Q: What does r2SCAN+rVV10 give for layered hexagonal (held flat) AlN with Ga on 33.3% of the cation sites (stress-free, one quasi-random Al32Ga16N48 cell)?
A: The lattice constant a is 3.294 Å and the lattice constant c is 4.316 Å.

Task: estimate the r2SCAN+rVV10 result for anatase TiO2 co-doped with 1 W on Ti and 2 N on O sites per 8 formula units (energetically most favorable arrangement found, no external stress, Cm space group, axes of the anatase parent cell with a ≤ b) (remark: not checked against measurements).
Answer: lattice constant a 3.759 Å, lattice constant b 3.859 Å, lattice constant c 9.505 Å, volume per formula unit 34.46 Å³ and largest deviation of a cell angle from 90° 0.8 degrees

Task: estimate the PBEsol result for Sc-doped polar orthorhombic Hf0.5Zr0.5O2 (Pca2₁) with Sc on 6.25% of cation sites and charge-compensating vacancies on 1.56% of O sites ((001) film, -3% biaxial strain, one Hf15Zr15Sc2O63 SQS) (remark: not checked against measurements).
Answer: lattice constant a 5.076 Å, lattice constant b 4.883 Å and lattice constant c 5.174 Å

Task: estimate the LDA result for wurtzite-type Al0.75Sc0.25N containing Hf at 12.5% of cation sites and charge-balancing cation vacancies at 4.17% of cation sites (zero external stress, random alloy modelled by one Al28Sc12Hf6N48 SQS) (remark: not checked against measurements).
Answer: lattice constant a 3.320 Å and lattice constant c 4.734 Å

Task: estimate the r2SCAN+rVV10 result for Mg/Ti co-substituted AlN in the layered hexagonal phase, kept flat, with cation-site fractions of 12.5% and 12.5%, respectively (zero external stress, random alloy modelled by one Al36Mg6Ti6N48 SQS) (remark: not checked against measurements).
Answer: lattice constant a 3.345 Å and lattice constant c 4.178 Å

When NbIr (P4/mmm) is measured, a = 2.848, c = 3.863 Å (diffraction).
Q: What does r²SCAN give for CuAu-type NbIr (remark: the lattice has imaginary phonons at 295 K in one or more functionals)?
A: The lattice constant a is 2.862 Å and the lattice constant c is 3.868 Å.

Task: estimate the r²SCAN result for InP3 (R-3m, rhombohedral).
Answer: lattice constant a (hexagonal axes) 7.485 Å and lattice constant c (hexagonal axes) 10.084 Å

Q: What does LDA give for In-doped polar orthorhombic HfO2 (Pca2₁) with In on 6.25% of cation sites and charge-compensating vacancies on 1.56% of O sites ((111) film, +2% biaxial strain, one Hf30In2O63 SQS) (remark: not checked against measurements)?
A: The lattice constant a is 5.235 Å, the lattice constant b is 5.027 Å and the lattice constant c is 5.042 Å.

Task: estimate the LDA result for Zn/Si co-doped zinc-blende GaN (12.5% Zn and 12.5% Si, as fractions of cation sites) (zero external stress, random alloy modelled by one Ga36Zn6Si6N48 SQS) (remark: not checked against measurements).
Answer: lattice constant a 4.423 Å

Q: What does LDA give for CaTiO3 (perovskite, 8 f.u. cell, 1 Y in place of Ca, 1 Al in place of Ti) (one quasirandom arrangement, vanishing stress tensor, sp. gr. P1, pseudocubic directions labeled so that a ≤ b ≤ c) (remark: not checked against measurements)?
A: The lattice constant a is 3.744 Å, the lattice constant b is 3.757 Å, the lattice constant c is 3.766 Å, the volume per formula unit is 52.95 Å³, the mean bond angle at the anions that join octahedra is 152.7 degrees and the largest deviation of a cell angle from 90° is 1.3 degrees.

Q: What does LDA give for Ca/Si co-doped zinc-blende Al0.67Sc0.33N (4.17% Ca and 4.17% Si, as fractions of cation sites) (zero external stress, random alloy modelled by one Al28Sc16Si2Ca2N48 SQS) (remark: not checked against measurements)?
A: The lattice constant a is 4.518 Å.

Q: What does PBEsol give for AlN (wurtzite), O content 6.25% of anion sites, compensating cation vacancies 2.08% of cation sites (Al47N45O3 supercell, -2% biaxial strain in the (0001) film plane) (remark: not checked against measurements)?
A: The lattice constant a is 3.052 Å and the lattice constant c is 5.030 Å.

Task: estimate the LDA result for layered hexagonal (held flat) GaN with B on 4.17% of the cation sites (clamped to the wurtzite phase's (0001) plane at -2% biaxial strain, one quasi-random Ga46B2N48 cell) (remark: not checked against measurements).
Answer: lattice constant a 3.064 Å and lattice constant c 5.563 Å

Q: What does PBEsol give for RP Sr3Hf2O7 (Cmc21 symmetry, no applied stress, a ≤ b in the frame of the ideal RP cell)?
A: The lattice constant a is 4.080 Å, the lattice constant b is 4.080 Å, the lattice constant c is 20.754 Å and the volume per formula unit is 172.76 Å³.

Task: estimate the r²SCAN result for zinc- and silicon-codoped wurtzite Al0.67Sc0.33N, with 2.08% and 2.08% of cation sites occupied, respectively (zero external stress, random alloy modelled by one Al30Sc16SiZnN48 SQS) (remark: not checked against measurements).
Answer: lattice constant a 3.262 Å and lattice constant c 5.020 Å

Task: estimate the PBEsol result for perovskite-phase SrTiO3 with Zr occupying 1 of the Ti sites in 4 formula units ((111)-oriented film under 0% biaxial strain, space group P1, pseudocubic axes with a ≤ b ≤ c) (remark: not checked against measurements; for one orientation of the dopants).
Answer: lattice constant a 3.936 Å, lattice constant b 3.936 Å, lattice constant c 3.972 Å, volume per formula unit 61.55 Å³, mean bond angle at the anions that join octahedra 165.5 degrees and largest deviation of a cell angle from 90° 0.3 degrees